{"compound": "Ba2EuCaMg2", "space_group": "I4/mmm", "method": "r2SCAN", "remark": "not the ground state", "lowest zone-center optical phonon frequency (negative if imaginary) [cm^-1]": 38.95}
{"compound": "TaWGeSi3", "space_group": "P4mm", "system": "+1.6% biaxial strain in the (100) plane", "method": "r2SCAN", "lowest zone-center optical phonon frequency (negative if imaginary) [cm^-1]": 133.4}
{"compound": "rhombohedral BaTiO3", "system": "uniaxial [1-100] strain of -0.8%", "method": "r2SCAN", "lowest zone-center optical phonon frequency (negative if imaginary) [cm^-1]": 109.7, "κl,avg (300 K) [W/(m·K)]": 5.687, "lattice contribution to the thermal conductivity normal to the c axis at room temperature [W/(m·K)]": 6.085, "κph ∥ c at room temperature [W/(m·K)]": 4.891, "Tr(κL)/3 at room temperature with zero isotopic mass variance [W/(m·K)]": 5.708, "measured": "unstrained BaTiO3 (P4mm): thermal conductivity 6 W/(m K) (300 K), thermal conductivity 5 W/(m K) (single crystal, in the basal plane, 300 K, steady state), thermal conductivity 2.7 W/(m K) (single crystal, along c, 295 K, scanning thermal microscopy)"}
{"compound": "In3Ga2P4As", "space_group": "Imm2", "system": "-0.5% biaxial strain in the (001) plane", "method": "SevenNet-0 (machine-learned potential)", "lowest zone-center optical phonon frequency (negative if imaginary) [cm^-1]": 47.77}
{"compound": "inverse perovskite Sr3SnO", "method": "PBEsol", "lowest zone-center optical phonon frequency (negative if imaginary) [cm^-1]": 83.76}
{"compound": "Cs2Mg2Si2O7", "space_group": "P-31m", "method": "r2SCAN", "lowest zone-center optical phonon frequency (negative if imaginary) [cm^-1]": 43.44}
{"compound": "Y4Ge2N", "space_group": "I4/mmm", "method": "PET-OMAD-S (machine-learned potential)", "lowest zone-center optical phonon frequency (negative if imaginary) [cm^-1]": 96.42}
{"compound": "ZrCrN", "space_group": "P4/nmm, No. 129", "method": "r2SCAN", "remark": "doubtful", "lowest zone-center optical phonon frequency (negative if imaginary) [cm^-1]": 109.0}
{"compound": "ReNiPdSe6", "space_group": "P312, No. 149", "method": "r2SCAN+rVV10", "lowest zone-center optical phonon frequency (negative if imaginary) [cm^-1]": -70.88}
{"compound": "CaS2", "space_group": "Cmcm, No. 63", "method": "SevenNet-l3i5 (machine-learned potential)", "lowest zone-center optical phonon frequency (negative if imaginary) [cm^-1]": 38.15}
{"compound": "Mg2ScSn", "space_group": "P4/mmm, No. 123", "system": "(001)-plane biaxial strain: +2.4%", "method": "WC", "lowest zone-center optical phonon frequency (negative if imaginary) [cm^-1]": 141.8}
{"compound": "SrBe2P2", "space_group": "I4/mmm, No. 139", "method": "SOGGA11", "lowest zone-center optical phonon frequency (negative if imaginary) [cm^-1]": 106.3}